Computed values

Q: What does GGA-PBEsol give for rhombohedral ordered HgS0.5Te0.5 (R3m, No. 160)?
A: The lattice parameter a is 4.384 Å and the lattice parameter c is 21.58 Å.

Q: What does GGA-PBE give for tetragonal ordered W0.5Mo0.5N (I4mm, No. 107)?
A: The lattice parameter a is 2.835 Å, the lattice parameter c is 12.02 Å, the density is 10.58 g/cm3, the mean NN distance is 2.083 Å and the shortest nearest-neighbor distance is 2.078 Å.

Task: estimate the r²SCAN result for Ga2Al3PSb4 (Cm).
Answer: lattice parameter a 7.377 Å, b-axis length 4.259 Å and lattice parameter c 17.57 Å

Task: estimate the r²SCAN result for a Ga_Sn center in Zr2CSn MAX phase (P63/mmc, No. 194) (25% Ga doping).
Answer: lattice parameter a 3.370 Å, lattice parameter c 14.49 Å, average of the 12 shortest interatomic distances from the doping site 3.170 Å and volumetric strain based on volume per atom -1.537 %

Task: estimate the GGA-PBEsol result for 2H-aluminum monophosphide.
Answer: lattice parameter a 3.862 Å, lattice parameter c 6.339 Å, density 2.351 g/cm3, mean NN distance 2.367 Å and shortest nearest-neighbor distance 2.367 Å
In the lab, AlP (cubic, F-43m) shows a density of 2.4 g/cm³ (300 K).

Task: estimate the r2SCAN+rVV10 result for a Br_Te center (site 2 of 4) in triclinic ordered Sn0.5Ge0.5Bi2Te4 (P-1, No. 2) (substituted fraction x = 1/16).
Answer: lattice parameter a 4.412 Å, b-axis length 7.578 Å, lattice parameter c 14.20 Å, average of the 3 shortest interatomic distances from the doping site 3.097 Å and volumetric strain based on volume per atom -0.070 %

Task: estimate the GGA-PBE result for a Te_P center in cubic ordered InP0.5As0.5 (P213, No. 198) (25% Te doping).
Answer: lattice parameter a 7.564 Å, average of the 4 shortest interatomic distances from the doping site 2.978 Å and volumetric strain based on volume per atom 5.959 %

Q: What does r²SCAN give for an ultrathin sheet of SnPt2S3Se3?
A: The lattice parameter a is 3.664 Å, the b-axis length is 18.96 Å and the height difference Δz between the highest and lowest atoms is 2.931 Å.

Task: estimate the GGA-PBEsol result for a Sn_Ga center in tetragonal ordered In0.25Ga0.25Al0.5N (P-42m, No. 111) ((001)-oriented, in-plane biaxial strain of +1%, 1 of 4 sites doped).
Answer: lattice parameter a 4.607 Å, lattice parameter c 4.580 Å, average of the 4 shortest interatomic distances from the doping site 2.105 Å and volumetric strain based on volume per atom 1.960 %

Q: What does GGA-PBE give for SiC (R-3m)?
A: The lattice parameter a is 3.097 Å and the lattice parameter c is 16.03 Å.

Q: What does GGA-PBE give for MoSi2-type Hf2Cu (I4/mmm, No. 139)?
A: The lattice parameter a is 3.179 Å and the lattice parameter c is 11.17 Å.
In the lab, it shows a = 3.17, c = 11.133 Å (X-ray powder diffraction).

Task: estimate the GGA-PBE result for a Mg_Al center (next to 2 As and 2 P) in monoclinic ordered Al0.5In0.25Ga0.25P0.75As0.25 (Cm, No. 8) (substituted fraction x = 1/12).
Answer: lattice parameter a 13.38 Å, b-axis length 4.005 Å, lattice parameter c 6.952 Å, average of the 4 shortest interatomic distances from the doping site 2.518 Å and volumetric strain based on volume per atom 0.597 %

Task: estimate the rVV10 result for monoclinic ordered W0.5Mo0.5Te2 (Pm, No. 6).
Answer: lattice parameter a 6.391 Å, b-axis length 3.557 Å and lattice parameter c 14.22 Å

Task: estimate the GGA-PBEsol result for tetragonal BaPbTi2O6 (P4mm, No. 99).
Answer: lattice parameter a 5.552 Å and lattice parameter c 4.102 Å

Task: estimate the GGA-PBE result for monoclinic Nb3Al8 (C2/m, No. 12).
Answer: lattice parameter a 9.522 Å, b-axis length 3.831 Å, lattice parameter c 10.04 Å, density 4.601 g/cm3, mean NN distance 2.724 Å and conventional-cell β 102.8 deg

Q: What does GGA-PBEsol give for hexagonal Zr3W2Si3 (P63/mcm, No. 193)?
A: The lattice parameter a is 7.666 Å and the lattice parameter c is 5.230 Å.

Q: What does GGA-PBEsol give for rhombohedral PdNiSi4 (R-3m, No. 166)?
A: The lattice parameter a is 3.936 Å, the lattice parameter c is 19.42 Å, the density is 5.305 g/cm3, the mean NN distance is 2.364 Å and the shortest nearest-neighbor distance is 2.320 Å.

Task: estimate the GGA-PBE result for a P_S center (next to 3 Cd and 1 Zn) in orthorhombic ordered Cd0.75Zn0.25Se0.25S0.75 (Pmm2, No. 25) (substituted fraction x = 1/12).
Answer: lattice parameter a 4.151 Å, b-axis length 8.283 Å, lattice parameter c 5.896 Å, average of the 4 shortest interatomic distances from the doping site 2.471 Å and volumetric strain based on volume per atom 0.035 %

Q: What does GGA-PBE give for orthorhombic FeNi3B2 (Fmm2, No. 42)?
A: The lattice parameter a is 4.223 Å, the b-axis length is 7.126 Å, the lattice parameter c is 7.069 Å, the density is 7.916 g/cm3, the mean NN distance is 2.133 Å and the shortest nearest-neighbor distance is 2.112 Å.

Q: What does GGA-PBE give for a F_N center (site 5 of 6) in monoclinic Mo7CrN8 (Cm, No. 8) (substituted fraction x = 1/16)?
A: The lattice parameter a is 9.962 Å, the b-axis length is 5.724 Å, the lattice parameter c is 5.659 Å, the average of the 6 shortest interatomic distances from the doping site is 2.366 Å and the volumetric strain based on volume per atom is 1.707 %.

Task: estimate the GGA-PBEsol result for orthorhombic Ti2Pt2AlAs (Pmn21, No. 31).
Answer: lattice parameter a 3.851 Å, b-axis length 6.380 Å, lattice parameter c 7.518 Å, density 10.57 g/cm3, mean NN distance 2.515 Å and shortest nearest-neighbor distance 2.441 Å

Task: estimate the GGA-PBEsol result for orthorhombic YScAlN3 (Imm2, No. 44).
Answer: lattice parameter a 3.142 Å, b-axis length 4.630 Å, lattice parameter c 9.442 Å, density 4.905 g/cm3, mean NN distance 2.153 Å and mean interatomic distance between aluminum and its 6 nearest neighbouring atoms 2.189 Å

Task: estimate the GGA-PBEsol result for a P_N center (site 4 of 4) in orthorhombic HfZr5N6 (Pmmm, No. 47) (substituted fraction x = 1/12).
Answer: lattice parameter a 3.247 Å, b-axis length 4.605 Å, lattice parameter c 9.807 Å, average of the 6 shortest interatomic distances from the doping site 2.452 Å and volumetric strain based on volume per atom 4.300 %

Task: estimate the GGA-PBEsol result for a (001)-oriented film of columbium (~10 Å thick).
Answer: lattice parameter a 3.271 Å, mean NN distance 2.761 Å and height difference Δz between the highest and lowest atoms 7.861 Å